Calculated properties

At the BEEF-vdW level, CaHf3O9Pb2 (space group Cmmm, #65) shows an E_f of -2.86 eV atom⁻¹.

At the r2SCAN meta-GGA level, Hg3SSe2 (space group P3m1, #156) (-1% uniaxial deformation along [0001]) shows a unit-cell edge length a of 4.331 angstrom, a lattice parameter c of 21.00 angstrom, a density of 7.711 g/cm³, a mean NN distance of 2.630 angstrom, a shortest Se–neighbor distance in the first coordination shell of 2.660 angstrom and a d_max from Se to its first coordination shell of 2.696 angstrom.

At the HSE06 hybrid DFT level, Y4LuP5 (space group I4/m) shows a N(E) within ~0.2 eV of EF of 0.049 states/eV per atom.

According to r2SCAN meta-GGA, ordered AgCNTe0.75S0.25 (space group Pm, #6) ((001)-plane biaxial strain: +4.5%, cell clamped out of plane) (remark: doubtful) has an imaginary refractive index (589 nm) of 0.025.

At the DFT (PBEsol) level, Mo2NiW (space group P4/mmm, #123) shows a volume of 14.1 A^3/atom.

According to HSE06 hybrid DFT, Hg2P4PbSi (space group I-4, #82) has a volume of 23.8 A^3/atom.

At the DFT (PBEsol) level, C4TaTi5 (space group P3m1, #156) shows a N(E) within ~0.2 eV of EF of 0.544 states/eV per atom, a spin polarization ratio near the Fermi energy of 9.47 % and a highest spin magnetic moment among all atomic sites of 0.086 Bohr magnetons.

At the DFT (PBEsol) level, CuNbPtW (space group Pmm2, #25) (P = 4 GPa) shows a volume of 14.6 A^3/atom.

At the MACE-MPA-0 (machine-learned potential) level, rock-salt aluminum phosphide (space group Fm-3m, #225) shows a polycrystalline longitudinal sound velocity of 7.461 km/s, a transverse sound velocity vt of the polycrystalline aggregate of 4.164 km/s and a Debye characteristic temperature from elastic data of 545.0 K. Experimentally, AlP (F-43m) has a Debye temperature of 687 K (300 K).

According to MEAM (force field), L12-ordered CoPt3 (-1% (110) biaxial strain) has a volume of 14.2 A^3/atom. As measured, unstrained CoPt3 (Pm-3m) has a volume of 14.06 Å³/atom (diffraction).

At the v2-sregTM level, C4CuInN4 (space group P-43m, #215) shows an electron band mass of 2.21 mₑ.

At the HSE06 hybrid DFT level, Ge5Nb2SiW (space group C2, #5) shows a N(E) within ~0.2 eV of EF of 0.222 states/eV per atom.

At the r2SCAN-L level, Cu2MgPd3 (space group P-3m1, #164) (+4.5% (10-10) biaxial strain) shows an elastic strain energy of 31.32 meV per atom and a half-trace of the in-plane stress tensor (compression negative) of 7.541 GPa.

At the r2SCAN meta-GGA level, Au7LaO12 (space group Im-3, #204) shows a volume of 12.7 A^3/atom.

At the PET-OMAD-S (machine-learned potential) level, N2PbSiTi4 (space group P2/m, #10) shows an E_f of -1.16 eV atom⁻¹.

At the PET-OMAD-S+D3(BJ) (machine-learned potential) level, C7H7IN2S (space group P-1) (at 2 GPa) (remark: doubtful: it relaxed to a cell whose proportions differ from the given one's by over 8%) shows a volume of 10.3 A^3/atom.

According to DFT (PBEsol), 6H-zinc sulfide (+3% uniaxial deformation along [11-20]) has a calculated energy band gap of 1.99 eV. When unstrained ZnS (6H, P63mc) is measured, the band gap is 3.84 eV.

According to PET-OMat-S (machine-learned potential), Cd5S2Te4Zn (space group Cm, #8) (+1.5% (001) biaxial strain) has an elastic strain energy of 3.181 meV per atom and a half-trace of the in-plane stress tensor (compression negative) of 1.073 GPa.

At the PET-OMat-S (machine-learned potential) level, ordered Cs0.5K0.5GeP (space group P3m1, #156) shows a bulk elastic modulus of 32 GPa.

At the GW (G₀W₀@r2SCAN) level, ordered Mg0.5Cd0.25Zn0.25O (space group P3m1, #156) ((0001)-plane biaxial strain: +2.4%, cell clamped out of plane) shows a calculated minimum vertical band gap of 2.290 eV.

According to rMS-RPBEl, AgPd2 (space group I4/mmm, #139) has a volume of 15.5 A^3/atom.

According to DFT (PBEsol), Co2La2Mg (space group Cmmm, #65) (+1.2% uniaxial deformation along [001]) has a d_max from Mg to its first coordination shell of 3.034 angstrom and an average transverse strain of -0.433 %.

According to HSEsol, HfS4Se2Zr2 (space group P-3m1, #164) has a calculated energy band gap of 1.17 eV.

According to HSE06 hybrid DFT, ordered In0.25Al0.75As0.25Sb0.75 (space group Pmm2, #25) has a calculated minimum vertical band gap of 1.210 eV.

At the DFT (PBEsol) level, PdAu2In (space group P3m1) (-2.25% uniaxial strain along [11-20]) shows a calculated energy band gap of 0.00 eV.

According to r2SCAN meta-GGA, PdNb2S6 (space group C2/m) (+2.4% biaxial strain in the (010) plane) has a N(E) within ~0.2 eV of EF of 0.153 states/eV per atom.

According to DFT-LDA, BiHInK (space group P3m1, #156) has a volume of 26.7 A^3/atom.

According to DFT (PBEsol), Al4Au3Mg2Sr2Zn (space group Cm, #8) has an E_f of -0.50 eV atom⁻¹.

According to evGW@r2SCAN, orthorhombic barium disilicide (+2.4% (100) biaxial strain) has a calculated energy band gap of 1.54 eV. When unstrained BaSi2 (Pnma) is measured, the band gap is 1.3 eV.

At the r2SCAN meta-GGA level, Cs2BaPb2Te4 (space group C2/m) shows a volume of 45.0 A^3/atom.

At the HSE06 hybrid DFT level, NiPd2Sc4Zn (space group R-3m, #166) shows a calculated energy band gap of 0.00 eV.

At the HSE06 hybrid DFT level, CuSn4 (space group P3121, #152) shows a volume of 24.4 A^3/atom.